| crystal | space group | case | expt. | method | remark | result |
|---|---|---|---|---|---|---|
| tetragonal Cu2 O2 Sr1 | I4$_1$/amd, No. 141 | ε$_{biax}$ = +2% in the (110) plane | - | r2SCAN | - | strain normal to the (110) plane -2.522 % |
| YSc2Ga3N6 | P3m1 | at 9 GPa | - | HSE06 | - | computed band gap 1.73 eV |
| tetragonal As1 Cr2 | P4/nmm, No. 129 | ε$_{biax}$ = -1% in the (001) plane | unstrained As1 Cr2 (Cu2Sb type, P4/nmm): ordered moment 1.34 μB (for Cr, M(II) site) | LDA | - | density of states within about 0.4 eV of the Fermi level 0.978 states/eV per atom; largest spin moment on one atom 0.892 μB; energy relative to the unstrained cell 3.113 meV/atom; mean in-plane stress, positive in tension -4.228 GPa |
| Fe2InP | P21 | - | - | PBEsol | - | volume 13.5 Å³/atom |
| monoclinic As1 Cl4 N2 P1 | Cm, No. 8 | - | - | LDA | doubtful: it includes the strain energy of another functional's geometry | formation energy -0.50 eV/atom |
| brizziite (NaSbO$_3$) | - | +1% biaxial strain in (0001), no Poisson relaxation | - | LDA | doubtful | hole mass (harmonic mean over directions) 4.359 m_e |
| orthorhombic Na2 O2 Zn1 | Ibam, No. 72 | - | - | PBE | without LO-TO splitting | highest zone-center phonon 486 cm-1 |
| KLiS2 | P63/mmc | - | - | MACE-MPA-0+D3(BJ) (machine-learned potential) | - | lowest optical phonon at the zone centre (negative if imaginary) 26.79 cm⁻¹ |
| rhombohedral Bi2 S3 | R-3m, No. 166 | - | Bi2 S3 (Pnma): smallest direct gap 1.7 eV (electrodeposited film) | GW (G0W0@PBE) | - | computed smallest direct gap 0.862 eV |
| rhombohedral C2 Mo1 Zr1 | R-3m, No. 166 | uniaxial strain ε = -2.4% along [0001] | - | CHGNet 0.3.0 (machine-learned potential) | - | volume 11.6 Å³/atom |
| orthorhombic Ca2 Cd1 Ge1 | Fmmm, No. 69 | - | - | LDA (VWN) | - | density of states within about 0.2 eV of the Fermi level 0.360 states/eV per atom |
| orthorhombic Co4 Nb1 Ti1 | Pmma, No. 51 | - | - | r2SCAN | doubtful | magnetic moment 0.89 μB/atom |
| orthorhombic La1 Zn2 | Imma, No. 74 | ε$_{biax}$ = +1.6% in the (001) plane | - | r2SCAN | - | density of states within about 0.2 eV of the Fermi level 0.764 states/eV per atom; energy relative to the unstrained cell 2.778 meV/atom; mean in-plane stress, positive in tension 1.268 GPa |
| trigonal Cd2 Hg1 S2 Se1 | P3m1, No. 156 | - | - | PET-OMAD-S (machine-learned potential) | without LO-TO splitting | highest zone-center phonon 284 cm-1 |
| hexagonal Na1 O1 | P-62m, No. 189 | - | - | mBJ | - | computed smallest direct gap 5.458 eV |
| WS3 | Pm-3m | -1.2% biaxial strain in the (111) plane | - | PBEsol | doubtful | energy relative to the unstrained cell 2.644 meV/atom |
| monoclinic Ni1 Pd3 | C2/c, No. 15 | - | - | EAM (force field) | - | volume 14.0 Å³/atom |
| orthorhombic Al7 N8 Y1 | Cmmm, No. 65 | - | - | PBEsol | - | volume 9.1 Å³/atom |
| BAs | F-43m | on the lattice of BP | - | LDA | - | hole mass (harmonic mean over directions) 0.232 m_e |
| cubic Pb1 Pt1 Si1 | F-43m, No. 216 | - | - | PBEsol | - | volume 20.8 Å³/atom |
| orthorhombic C1 N1 Nb1 Ta1 | Pmm2, No. 25 | +2% [010] uniaxial strain, lateral dimensions fixed | - | PBE | - | mean distance to the nearest neighbour 2.252 Å; shortest distance from N to its first shell of neighbours 2.236 Å; longest distance from N to its first shell of neighbours 2.289 Å |
| trigonal Ge1 Si1 | P3m1, No. 156 | under 1 GPa | - | PBEsol | - | change in volume -1.173 % |
| Cd2Zr2P3Cl3 | C2/m | on the lattice of Cd2Ti2P3Cl3 | - | PBE+D3(BJ) | - | electron effective mass 0.67 m_e |
| 3R-MoS2 | R3m | - | MoS2 (P63/mmc): highest zone-centre phonon 470 cm⁻¹ (300 K, infrared reflectivity) | optB88-vdW | without LO-TO splitting | highest zone-center phonon 448 cm-1 |
| rhombohedral In1 S1 Sb1 Te2 | R3m, No. 160 | - | - | HSE06@PBE | doubtful: the step to a band edge, which was taken from another method's bands, may not hold here | computed band gap 0.49 eV |
| tetragonal Al4 Cu1 Pt1 | P4/mmm, No. 123 | under 6 GPa | - | PET-MAD-S 1.6 (machine-learned potential) | - | volume 15.9 Å³/atom |
| tetradymite-type Sb$_2$SeTe$_2$ | R-3m, No. 166 | - | - | PBE+D3(BJ) | - | formation energy -0.19 eV/atom |
| monoclinic Ge6 Si5 Sn1 | Cm, No. 8 | uniaxial strain ε = -2.4% along [100] | - | PBE | - | volume 22.9 Å³/atom |
| tetragonal In1 N4 Sc3 | P4/mmm, No. 123 | - | - | r2SCAN | - | formation energy -1.60 eV/atom |
| cubic AlN | F-43m, No. 216 | +2% [001] uniaxial strain, lateral dimensions fixed | AlN (F-43m): highest zone-centre phonon 646 cm⁻¹ (film, infrared spectroscopic ellipsometry) | r2SCAN | without LO-TO splitting | highest zone-center phonon 650 cm-1 |
| hexagonal Cu1 Te1 | P6$_3$/mmc, No. 194 | - | Cu1 Te1 (Pmmn): volume 22.45 Å³/atom (diffraction) | LDA | - | volume 23.2 Å³/atom |
| spinel Ni$_3$S$_4$ | - | uniaxial strain ε = +3% along [111] | unstrained Ni3S4 (Fd-3m): volume 15.10 Å³/atom (diffraction) | PET-OMat-S (machine-learned potential) | - | volume 15.1 Å³/atom |